Calculated properties

With r2SCAN+D3(BJ), we obtain for C2H8N4O3 [P21/c] (at 2 GPa) (remark: without LO-TO splitting) a highest-frequency Γ mode without LO–TO splitting of 3528 1/cm.

Calculations on In6WO12 [R-3] (on the lattice of Tl6WO12) with HSE06 yield a calculated smallest valence-to-conduction band gap at the same k-point of 2.877 eV.

Calculations on Th<sub>4</sub>N<sub>2</sub>As<sub>2</sub>SO [C222] with HSE06 yield a volume of 21.2 Å³/atom.

With PBEsol, we obtain for Ta<sub>4</sub>WMo<sub>3</sub> [Pmmm] a calculated E<sub>gap</sub> of 0.00 eV.

Calculations on SrPtH<sub>4</sub> [Immm] with LDA yield a volume of 11.4 Å³/atom.

Calculations on C<sub>8</sub>H<sub>6</sub>O<sub>4</sub> [P-1] (at 1 GPa) with HSE06+D3(BJ) (remark: without LO-TO splitting) yield a highest-frequency Γ mode without LO–TO splitting of 3282 1/cm.

With rev-vdW-DF2, we obtain for UPt2In [I4/mmm] (+1% biaxial strain in the (001) plane) a calculated E<sub>gap</sub> of 0.00 eV.

With HSE06+D3, we obtain for C<sub>20</sub>H<sub>16</sub> [P-1] a volume of 9.2 Å³/atom. As measured, it has a volume of 9.36 Å³/atom (143 K, diffraction).

With vdW-DF2, we obtain for PtSbS [P2<sub>1</sub>3] a calculated E<sub>gap</sub> of 0.00 eV. In experiments on it, the band gap is 0 eV (a metal, no gap).

With r2SCAN, we obtain for CaBiSe<sub>2</sub>Br [C2/m] (+1.5% biaxial strain in the (001) plane, other dimensions held) a calculated E<sub>gap</sub> of 1.81 eV.

Calculations on LaTiP2 [R-3m] with PBEsol yield a mass density of 5.193 g cm⁻³, a nearest-neighbor distance averaged over all atoms of 2.633 Å, an a-axis lattice constant of 3.800 Å, a cell parameter along the c axis of 19.08 Å and a mean distance between the titanium site and the 6 closest atoms of 2.546 Å.

With PET-OMAD-S (machine-learned potential), we obtain for LuCdSn<sub>2</sub> [P4/nmm] a lowest q = 0 optical phonon frequency ν<sub>opt</sub> (minus sign if imaginary) of 29.71 1/cm.

With r2SCAN, we obtain for WMg<sub>6</sub> [Fm-3m] a volume of 21.7 Å³/atom.

Calculations on gamma-CuI [F-43m] with GW (G₀W₀@PBE) yield a calculated smallest valence-to-conduction band gap at the same k-point of 1.805 eV. In the lab, it shows a band gap of 3.1 eV (zincblende).

With HSE06, we obtain for LuScSe<sub>2</sub> [P-3m1] a calculated E<sub>gap</sub> of 0.00 eV.

With r2SCAN, we obtain for Nb<sub>3</sub>Al<sub>4</sub> [I4/mmm] a volume of 16.8 Å³/atom.

With LDA, we obtain for a 2D form of Hf<sub>4</sub>ZrSe<sub>10</sub> an ionization potential (IP) of 5.82 eV.

Calculations on CdGa<sub>4</sub>S<sub>7</sub> [C2/c] with r2SCAN yield an E<sub>f</sub> of -0.78 eV per atom.

Calculations on C24H12 [P21/c] (at 1 GPa) with r2SCAN+D3(BJ) (remark: doubtful: two programs disagree under rVV10) yield a unit-cell parameter b of 4.541 Å and a (V − V<sub>0</sub>)/V<sub>0</sub> of -6.166 %. As measured, C24H12 (P21/c) has b = 4.69 Å (on the paper's own axes).

With r2SCAN, we obtain for NbVSi<sub>3</sub>C<sub>5</sub> [P3m1] a volume of 11.3 Å³/atom.

Calculations on Ni<sub>3</sub>AuIn<sub>2</sub> [P6/mmm] (-2.4% biaxial strain in the (0001) plane) with r2SCAN yield an a-axis lattice constant of 5.018 Å, a cell parameter along the c axis of 4.435 Å, a mass density of 10.35 g cm⁻³, a nearest-neighbor distance averaged over all atoms of 2.556 Å, a minimum first-shell distance around Au of 2.509 Å and a first-shell Au bond distance (max.) of 2.509 Å.

Calculations on La<sub>2</sub>GeI<sub>2</sub> [R-3m] with LDA (VWN) yield a calculated E<sub>gap</sub> of 0.31 eV.

Calculations on CrHfF<sub>6</sub> [I4/mmm] (at 3 GPa) with PBEsol+DMFT yield a largest long-lived d-shell local moment in the paramagnetic state of 3.911 μB and a maximum equal-time d-shell moment of 3.934 μB.

With HSE06, we obtain for Fe<sub>6</sub>InSb [P4/mmm] (+3.6% biaxial strain in the (001) plane) a magnetization M of 2.22 μ_B/atom.

With HSE06, we obtain for AlGaSe3 [Pmm2] an a-axis lattice constant of 3.858 Å, a unit-cell parameter b of 11.69 Å, a cell parameter along the c axis of 5.666 Å, a mass density of 4.334 g cm⁻³ and a nearest-neighbor distance averaged over all atoms of 2.371 Å.

Calculations on Pb4Hf3O10 [I4/mmm] (on the lattice of Ba4Hf3O10) with PBEsol yield a hole eff. mass (directional harmonic avg.) of 0.653 m₀.

With r2SCAN, we obtain for HfTiSi2C4 [P3m1] a mass density of 5.537 g cm⁻³, a nearest-neighbor distance averaged over all atoms of 1.956 Å, an a-axis lattice constant of 3.263 Å, a cell parameter along the c axis of 10.76 Å and a mean distance between the titanium site and the 4 closest atoms of 2.017 Å.

Calculations on Ti17O47 [P2/m] with LDA yield a magnetization M of 0.00 μ_B/atom.

With MACE-MPA-0 (machine-learned potential), we obtain for Pb<sub>2</sub>Ge<sub>3</sub>C [P3m1] an E<sub>f</sub> of 0.55 eV per atom.

With PBEsol+DMFT, we obtain for Sc<sub>2</sub>FeCo<sub>3</sub> [R-3m] (+1.6% biaxial strain in the (0001) plane, other dimensions held) a largest long-lived d-shell local moment in the paramagnetic state of 1.365 μB, a maximum equal-time d-shell moment of 2.135 μB and a QP mass enhancement of 2.325.

Calculations on Li<sub>2</sub>NiIn [F-43m] with r2SCAN (remark: without LO-TO splitting) yield a highest-frequency Γ mode without LO–TO splitting of 408 1/cm.

With Stillinger-Weber (force field), we obtain for Cd3Hg3S2Te4 [Pm] a compression modulus of 48 GPa.